- trigonal Cs2SrMnBr6(10-10) surface [P-3m1, trigonal], slab thickness = 13.3 Å: DFT (r2SCAN) EA 2.22 eV
- Cr4InAlC2 [P-6m2]: DFT (LDA) density of electronic states g(E) within roughly 0.2 eV on either side of the Fermi level 0.895 states/eV per atom
- trigonal Ac2NOCl [P3m1, trigonal], neutral Ac monovacancy (next to 1 N and 3 O), 30-atom supercell, referenced to the pure elements: DFT-PBEsol (remark: doubtful) formation energy 7.85 eV
- Zr2C [R-3m], (11-20) surface, 8.3 Å film: DFT (r2SCAN) average nearest-neighbor distance ⟨dNN⟩ 2.216 Å, vertical distance between the film's topmost and bottommost nuclei 6.625 Å, smallest interatomic separation 2.147 Å
- hexagonal GeSi5 [P6_3mc, hexagonal], neutral Si monovacancy (site 4 of 5), 48-atom host supercell, Ge-rich regime: PET-OMat-S (machine-learned potential) (remark: doubtful: the cell, or its vacuum, may be too small for this result) formation energy 2.87 eV
- Ga2GeO5 [Pnnm], Cd substituting for Ga (6-fold site), 1 in 8: DFT (LDA) (remark: doubtful) net spin magnetization integrated over the cell 0.500 μB, maximum site-projected spin moment 0.120 μB
- Ti5V3O16 [P1]: hybrid DFT (HSE06) theoretical band gap 2.34 eV
- cubic perovskite potassium vanadium trifluoride, neutral F monovacancy, 40-atom supercell, referenced to the pure elements: DFT-PBEsol (remark: not the ground state) formation energy 5.78 eV
- rhombohedral CsClF6(11-20) surface [R-3, rhombohedral], slab thickness = 3.9 Å: DFT-PBEsol EA 4.81 eV
- InAu3 [Fm-3m]: PET-OMAD-S (machine-learned potential) mean atomic volume 17.9 Å³ per atom [experimental value: InAu3 (Pmmn): volume = 17.98 Å³/atom (diffraction)]
- HgP2 [P43212]: r2SCAN+SOC (remark: doubtful: it includes the strain energy of another functional's geometry) formation enthalpy -0.04 eV atom⁻¹
- hexagonal potassium lithium sulfate, P dopant on an O site (2-fold site), on 1 of 24 sublattice sites: HSE03 net spin magnetization integrated over the cell 1 μB, maximum site-projected spin moment 0.378 μB
- cubic KYRuH6 [F-43m, cubic], neutral H self-interstitial, calculated in a cell of 36 atoms: DFT (r2SCAN) maximum host-atom displacement 1.436 Å
- orthorhombic lithium metazirconate(010) surface [Cmmm, orthorhombic], slab thickness = 14.2 Å: HSE12s theoretical band gap 5.53 eV [experimental value: bulk Li2ZrO3 (C2/c): smallest direct gap = 5.5 eV (powder, UV-vis diffuse reflectance)]
- copper(II) sulfate, neutral O monovacancy (2-fold site) in a sheet, calculated in a cell of 24 atoms: DFT-PBEsol (remark: doubtful) net spin magnetization integrated over the cell 4 μB
- tetragonal Sn4SbAs2 [I-42m, tetragonal], In dopant on a Sb site, on 1 of 5 sublattice sites: DFT (LDA) substitution energy -0.18 eV
- rhombohedral Ca4Ga2Al [R-3m, rhombohedral], neutral Ga self-interstitial, calculated in a cell of 28 atoms: DFT (r2SCAN) maximum host-atom displacement 0.024 Å
- monoclinic MgCu2P2O8 [C2, monoclinic], neutral Cu monovacancy (site 1 of 2), 52-atom supercell, referenced to the pure elements: DFT (r2SCAN) (remark: doubtful: two programs disagree under PBEsol) formation energy 2.76 eV
- hexagonal Ba3As2P [P-62m, hexagonal], neutral P antisite on the As site, 36-atom supercell, referenced to the pure elements: DFT-PBEsol formation energy 0.10 eV
- Ca2MnSnSe4 [P2/m], neutral O interstitial, 32-atom cell: hybrid DFT (HSE06) maximum host-atom displacement 0.577 Å
- Sb2S3, neutral S-on-Sb antisite (site 2 of 2) in a sheet, 30-atom cell: DFT (LDA) (remark: doubtful) workfunction 4.59 eV
- tetragonal ordered PbSnS0.5Se1.5(110) surface [P4mm, tetragonal], slab thickness = 14.9 Å: sX-LDA EA 3.90 eV
- BaSrBiAt [R3m], (11-20) surface, 7.5 Å film: hybrid DFT (HSE06) theoretical band gap 0.82 eV
- trigonal In6N5As [P3m1, trigonal], neutral N monovacancy (site 2 of 5), 36-atom supercell, referenced to the pure elements: hybrid DFT (HSE06) (remark: doubtful: it includes the strain energy of another functional's geometry) formation energy 1.98 eV
- PtNiAl2 [I-4m2], Ag substituting for Pt, 1 in 9: DFT (r2SCAN) a 3.627 Å, lattice parameter c 8.070 Å, mean distance between the dopant and its 12 nearest neighbours 2.686 Å, lattice volume change on a per-atom basis 0.522 %
- Cs2CaCd2S4 [C2/m]: MS1 conduction-band effective mass 0.33 m_e
- tetragonal UMn4P2(100) surface [P4_2/mnm, tetragonal], slab thickness = 7.0 Å: DFT-PBEsol (remark: doubtful) theoretical band gap 0.00 eV
- InGa2Sb3 [Cmc21], (110) surface, 13.0 Å film: DFT-PBEsol theoretical lowest direct band-gap energy E_dir 0.743 eV
- hexagonal Pt3In2 [P6_3/mmc, hexagonal], Sn dopant on an In site (site 1 of 3), on 1 of 16 sublattice sites: hybrid DFT (HSE06) (remark: doubtful: it includes the strain energy of another functional's geometry) substitution energy 0.11 eV
- MoNi3 [P63/mmc]: optPBE-vdW density of electronic states g(E) within roughly 0.4 eV on either side of the Fermi level 1.089 states/eV per atom
- tetragonal Fe2NiAl3 [P4/mmm, tetragonal], Cd dopant on an Al site (next to 6 Al and 8 Fe), on 1 of 12 sublattice sites: PBEsol+SOC density of electronic states g(E) within roughly 0.4 eV on either side of the Fermi level 0.827 states/eV per atom, net spin magnetization integrated over the cell 4.364 μB, maximum site-projected spin moment 0.592 μB, magnitude of the largest atomic orbital magnetic moment 0.033 μB
- tetragonal CoCu4Al2 [I4mm, tetragonal], neutral Cu antisite on the Al site (site 1 of 2), 35-atom supercell, referenced to the pure elements: MACE-MPA-0 (machine-learned potential) formation energy -0.42 eV